Computed values

BeCu in R3̄m, rhombohedral; PET-OMAD-S (machine-learned potential); longitudinal wave velocity of the polycrystalline aggregate: 5.989 km s⁻¹; polycrystalline transverse sound velocity: 3.272 km s⁻¹; Debye characteristic temperature from elastic data: 513.5 K
TaTiMo₂ in Fm3̄m, cubic; EAM (force field); longitudinal wave velocity of the polycrystalline aggregate: 5.494 km s⁻¹; polycrystalline transverse sound velocity: 2.856 km s⁻¹; Debye characteristic temperature from elastic data: 373.8 K
CoCuIn₂ in Fm3̄m, cubic; PET-OMat-S (machine-learned potential); longitudinal wave velocity of the polycrystalline aggregate: 3.872 km s⁻¹; polycrystalline transverse sound velocity: 1.698 km s⁻¹; Debye characteristic temperature from elastic data: 226.1 K
CsCl-type RhAl; PET-OMAD-S (machine-learned potential); longitudinal wave velocity of the polycrystalline aggregate: 6.257 km s⁻¹; polycrystalline transverse sound velocity: 3.469 km s⁻¹; Debye characteristic temperature from elastic data: 488.1 K
ordered Si₀.₁₂₅Ge₀.₈₇₅ in P4̄3m, cubic; PET-OMAD-S (machine-learned potential); longitudinal wave velocity of the polycrystalline aggregate: 4.942 km s⁻¹; polycrystalline transverse sound velocity: 2.863 km s⁻¹; Debye characteristic temperature from elastic data: 335.7 K
half-Heusler YPdBi in F4̄3m, cubic; PBEsol; longitudinal wave velocity of the polycrystalline aggregate: 3.946 km s⁻¹; polycrystalline transverse sound velocity: 2.127 km s⁻¹; Debye characteristic temperature from elastic data: 244.2 K
cubic BAs, +2.4% uniaxial strain along [001]; PBEsol; longitudinal wave velocity of the polycrystalline aggregate: 7.612 km s⁻¹; polycrystalline transverse sound velocity: 4.932 km s⁻¹; Debye characteristic temperature from elastic data: 672.4 K [experiment: unstrained BAs (zincblende, F-43m): Debye temperature 800 K]
YGaN₂ in P3m1, trigonal, -2.25% biaxial strain in the (11-20) plane; PBEsol; longitudinal wave velocity of the polycrystalline aggregate: 5.853 km s⁻¹; polycrystalline transverse sound velocity: 2.572 km s⁻¹; Debye characteristic temperature from elastic data: 355.8 K
CuAu-ordered GaAlAs2 in P-4m2, +0.8% uniaxial strain along [001]; PBEsol; longitudinal wave velocity of the polycrystalline aggregate: 5.275 km s⁻¹; polycrystalline transverse sound velocity: 3.030 km s⁻¹; Debye characteristic temperature from elastic data: 353.1 K
Y₄P₃S in Pm3̄m, cubic; PBEsol; longitudinal wave velocity of the polycrystalline aggregate: 6.279 km s⁻¹; polycrystalline transverse sound velocity: 3.744 km s⁻¹; Debye characteristic temperature from elastic data: 443.3 K
ScAuGe in F4̄3m, cubic; PET-OMAD-S (machine-learned potential); longitudinal wave velocity of the polycrystalline aggregate: 4.283 km s⁻¹; polycrystalline transverse sound velocity: 2.107 km s⁻¹; Debye characteristic temperature from elastic data: 260.3 K
half-Heusler LiZnAs in F4̄3m, cubic; PET-OMAD-S (machine-learned potential); longitudinal wave velocity of the polycrystalline aggregate: 4.843 km s⁻¹; polycrystalline transverse sound velocity: 2.935 km s⁻¹; Debye characteristic temperature from elastic data: 376.1 K
antifluorite Li₂Te; PBEsol; longitudinal wave velocity of the polycrystalline aggregate: 3.864 km s⁻¹; polycrystalline transverse sound velocity: 2.317 km s⁻¹; Debye characteristic temperature from elastic data: 271.0 K
Al4Sb3P in P-43m; PBE; longitudinal wave velocity of the polycrystalline aggregate: 5.104 km s⁻¹; polycrystalline transverse sound velocity: 2.917 km s⁻¹; Debye characteristic temperature from elastic data: 319.2 K
zinc blende ZnSe, -2% biaxial strain in the (001) plane; PBEsol; longitudinal wave velocity of the polycrystalline aggregate: 4.460 km s⁻¹; polycrystalline transverse sound velocity: 2.281 km s⁻¹; Debye characteristic temperature from elastic data: 271.8 K [experiment: unstrained ZnSe (F-43m): longitudinal speed of sound 4.27 km/s (298 K), transverse speed of sound 2.46 km/s, Debye temperature 289 K (calorimetric, low-temperature heat capacity)]
Ga₄PN₃ in P4̄3m, cubic; PET-OMAD-S (machine-learned potential); longitudinal wave velocity of the polycrystalline aggregate: 6.698 km s⁻¹; polycrystalline transverse sound velocity: 3.781 km s⁻¹; Debye characteristic temperature from elastic data: 528.0 K